DFT results

compound	space group	case	experiment	functional	remark	result
Ba2HfS4	I4/mmm	-	-	PBEsol	-	E_f -2.0 eV per atom
Ruddlesden-Popper barium orthostannate	-	+2% uniaxial strain along [110], other dimensions held	-	r²SCAN	-	frequency of the lowest Γ-point optical mode (negative values denote imaginary frequencies) 81.58 cm^-1; one-third of the trace of the high-frequency dielectric tensor 3.992; static refractive index n(0) averaged over directions 1.998
rock-salt indium phosphide	-	-	-	LDA	-	DOS near EF (about ±0.2 eV) 0.516 states/eV per atom; mean carrier speed at the Fermi energy 7.879 10⁵ m/s
Ti2ZrC	P63/mmc	-	-	r2SCAN+SOC	-	cell volume per atom 16 Å³/atom
bcc sulfur hexafluoride	-	at 8 GPa	-	HSE06+D3	-	computed E_gap 9.6 eV
BaMgAg	P-6m2	-	-	BLYP	-	DOS near EF (about ±0.2 eV) 0.658 states/eV per atom; mean carrier speed at the Fermi energy 5.469 10⁵ m/s
TiGeAs	I4mm	-	-	PBEsol	-	single-crystal elastic constant C13 56.84 GPa; single-crystal elastic constant C33 230.1 GPa; single-crystal elastic constant C44 129.8 GPa; Poisson's ratio (Hill) 0.147; longitudinal acoustic velocity (polycrystalline average) 6.190 km/s; vt (polycrystal) 3.980 km/s
Ni5In	Cmmm	-	-	PBEsol	-	bulk modulus B0 192 GPa
zinc molybdate	I41/a	-	ZnMoO4 (P-1): volume 14.27 Å³/atom (diffraction)	r2SCAN+rVV10	-	cell volume per atom 11 Å³/atom
CaZn2Ag2	I4/mmm	-	-	PBEsol	-	bulk modulus B0 68 GPa
Hf2As3S	P4mm	-	-	MACE-MPA-0 (machine-learned potential)	-	GH 55.95 GPa; isotropic Young's modulus in the Voigt–Reuss–Hill (VRH) scheme 144.7 GPa; single-crystal elastic constant C11 182.2 GPa; single-crystal elastic constant C12 97.61 GPa; single-crystal elastic constant C13 73.42 GPa; single-crystal elastic constant C33 196.4 GPa
BaRaPb2F8	P4/mmm	-	-	TASK	-	harmonic average of the effective mass of holes over crystal directions 3.224 m0
Sc2SnN	R-3m	-	-	PBEsol	-	computed E_gap 0.0 eV
ordered Ba0.75Sr0.25O	Pm-3m	+4.5% shear strain between [110] and [001]	-	r²SCAN	-	computed minimum vertical band gap 2.488 eV
Y3AuAl3Si2	P-62m	-	-	HSE06	-	cell volume per atom 20 Å³/atom
ordered Ga0.2Al0.8As	Cm	-	-	LDA	-	harmonic average of the effective mass of holes over crystal directions 0.209 m0
ordered In0.25Al0.75P0.5As0.5	P-4m2	-1% uniaxial strain along [110]	-	GFN1-xTB (tight binding)	-	cell volume per atom 23 Å³/atom
TiTaW6	Amm2	-	-	HSE06	-	computed E_gap 0.0 eV
SnGe2S6	Fdd2	-	-	GW (G0W0@PBEsol)	-	computed E_gap 3.7 eV
ordered MgHf0.5Zr1.5In3	I4mm	-	-	PBEsol	-	cell volume per atom 21 Å³/atom
magnesium telluride	F-43m	-	-	LDA	-	one-third of the trace of the high-frequency dielectric tensor 5.655; static refractive index n(0) averaged over directions 2.378; signed birefringence (nε − nω) 0.000
HfRhNiCu	Pmmm	-	-	HSEsol	-	frequency of the lowest Γ-point optical mode (negative values denote imaginary frequencies) 129.3 cm^-1
LuScTi2O7	C2	-	-	HSE06+BSE	doubtful	EB of the lowest-lying direct exciton 1.048 eV; lowest bright exciton energy 4.522 eV; n(589 nm) with excitonic effects 2.141
LiSi2P3	Imm2	+2.25% shear strain between [001] and [100]	-	HSE06	-	computed minimum vertical band gap 0.775 eV; elastic strain energy 1.451 meV/atom; shear stress component 1.082 GPa